Q: What does MACE-MPA-0 (machine-learned potential) give for a neutral Zn vacancy (site 2 of 2) in CdZn3S2Se2 [Cmm2] (32-atom cell, from the pure elements)?
A: The defect formation energy is 2.41 eV.

Q: What does DFT-HSE06 give for a free-standing 2D crystal of hexagonal BAs (boron monoarsenide) [P63/mmc, no. 194] (1 layer thick)?
A: The theoretical minimum direct band gap is 1.183 eV.
When bulk BAs (zinc blende, F-43m) is measured, the smallest direct gap is 4.12 eV (300 K, spectroscopic ellipsometry).

Q: What does DFT-PBEsol give for InAl2GaPAs3 [Pm]?
A: The mass per unit volume is 4.389 g/cc, the mean NN distance is 2.436 angstrom, the lattice constant a is 5.700 angstrom, the unit-cell parameter b is 4.041 angstrom, the c is 8.117 angstrom and the lattice angle β of the conventional cell is 90.08 degrees.

Task: estimate the PET-MAD-S 1.6 (machine-learned potential) result for rhombohedral BaSr4Al9 [R-3m, no. 166].
Answer: c44 35.01 GPa, Γ-point frequency of the computational cell's topmost phonon branch 311.9 cm⁻¹ and alloy formation enthalpy from the R-3m parent compounds Sr5Al9 and Ba5Al9 -13.73 meV atom⁻¹

Q: What does DFT (LDA) give for Ag_{Pt} in orthorhombic HfPtSi [Pnma, no. 62] (25% Ag-doped)?
A: The theoretical occupied-unoccupied gap is 0.000 eV.

Q: What does DFT-PBEsol give for C_{N} (5-fold site) in orthorhombic Mg3VN3 [Cmcm, no. 63] (site fraction 1/12)?
A: The lattice constant a is 7.702 angstrom, the unit-cell parameter b is 9.886 angstrom, the c is 4.403 angstrom, the average distance from the impurity site to its closest neighbour is 1.809 angstrom and the per-atom volume change ΔV/V0 is 1.497 %.

Task: estimate the DFT-PBEsol result for the (001) surface of cubic RuAl (ruthenium monoaluminide) [P213, no. 198] (thickness t = 7.1 Å) (remark: doubtful: it includes the strain energy of another functional's geometry).
Answer: surface energy 2.50 J m⁻²

Task: estimate the AM05 result for Co2CSe [Pmn21] (remark: doubtful: it includes the strain energy of another functional's geometry).
Answer: E_f 0.17 eV atom⁻¹

Q: What does PBE+rVV10L give for trigonal Sn3SeTe2 (11-20) [P-3m1, no. 164] (thickness t = 8.7 Å)?
A: The IP is 4.47 eV.

Q: What does DFT-PBEsol give for orthorhombic TiGeO4 (010) [Cmmm, no. 65] (thickness t = 6.4 Å)?
A: The surface energy is 0.74 J m⁻².

Q: What does DFT-PBEsol give for tetragonal Ni3Fe [I4/mmm, no. 139]?
A: The near-Fermi-level density of states (DOS, window half-width ≈ 0.2 eV) is 0.985 states/eV per atom, the average electron speed at the Fermi level is 2.447 10⁵ m/s, the spin polarisation in the vicinity of the Fermi level is -67.33 % and the maximum local spin moment is 2.747 μB.
In the lab, Ni3Fe (Pm-3m) shows an ordered moment of 2.97 μB (for Fe, neutron diffraction).

Q: What does HSE06@PBE give for LiC [Immm]?
A: The theoretical largest energy gap near the Fermi level is 4.597 eV and the theoretical occupied-unoccupied gap is 4.597 eV.

Q: What does DFT (LDA) give for monoclinic MnCdV2O7 [C2, no. 5] (remark: doubtful: it includes the strain energy of another functional's geometry)?
A: The alloy formation enthalpy from the C2/m parent compounds Mn2V2O7 and Cd2V2O7 is 8.340 meV atom⁻¹.

Task: estimate the DFT-PBE result for tetragonal Co3Pd2 (110) [I4/mmm, no. 139] (thickness t = 3.7 Å) (remark: doubtful: it includes the strain energy of another functional's geometry).
Answer: surface energy 1.99 J m⁻²

Task: estimate the PBE+D3(BJ) result for orthorhombic InGaAlSb3 (010) [Imm2, no. 44] (thickness t = 8.9 Å) (remark: doubtful: it includes the strain energy of another functional's geometry).
Answer: surface energy 0.63 J m⁻²

Q: What does AM05 give for monoclinic BaAgCuO2 [C2/c, no. 15]?
A: The CBM effective mass is 1.14 mₑ.

Q: What does DFT-HSE06 give for a free-standing 2D crystal of ScSbTe3?
A: The EA is 4.65 eV.

Q: What does DFT-PBEsol give for cubic TeSe3 [Im-3m, no. 229] (remark: doubtful: the cell and its end members may not have kept one structure)?
A: The enthalpy of mixing ΔH_mix with respect to pure Pm-3m tellurium and Pm-3m selenium is 7.646 meV atom⁻¹.

Task: estimate the revTPSS result for VTaO4 [Cmmm].
Answer: near-Fermi-level density of states (DOS, window half-width ≈ 0.4 eV) 0.416 states/eV per atom, spin polarisation in the vicinity of the Fermi level 91.65 % and maximum local spin moment 1.767 μB

Q: What does DFT-PBE give for monoclinic Ni5Cu [Cm, no. 8]?
A: The average distance from Ni to its 12 nearest neighbors is 2.500 angstrom.

Q: What does DFT-r2SCAN give for tetragonal Pb2FeTaO6 (lead ferrotantalate) [P4/mmm, no. 123] (remark: not the ground state)?
A: The near-Fermi-level density of states (DOS, window half-width ≈ 0.4 eV) is 0.081 states/eV per atom, the spin polarisation in the vicinity of the Fermi level is -43.78 % and the maximum local spin moment is 3.861 μB.
In experiments on Pb2FeTaO6 (alloy, R3m), the ordered moment is 3.08 μB (for Fe, 10 K, neutron powder diffraction).

Q: What does PW91 give for rutile-type zirconium(IV) oxide?
A: The theoretical band gap Eg is 3.56 eV.
When ZrO2 (phase not stated) is measured, the band gap is 5.8 eV (indirect).

Task: estimate the revPBE result for rhombohedral Ti2N2ClBr [R3m, no. 160].
Answer: CBM effective mass 1.35 mₑ

Q: What does rev-vdW-DF2 give for Ga_{Ge} in trigonal GeSi2C2Sn [P3m1, no. 156] (25% Ga-doped)?
A: The near-Fermi-level density of states (DOS, window half-width ≈ 0.4 eV) is 0.129 states/eV per atom.